Within AM05, Nb in Im-3m is found to have a N(E) within ~0.2 eV of EF of 1.457 states/eV per atom and a ⟨vF⟩ of 5.801 10⁵ m/s.
Within PBE, gadolinium orthovanadate in I41/amd (-1% (110) biaxial strain) is found to have a mean atomic volume of 14.0 Å³/atom. Measurements on unstrained GdVO4 (I41/amd) find a volume of 13.86 Å³/atom (293 K, diffraction).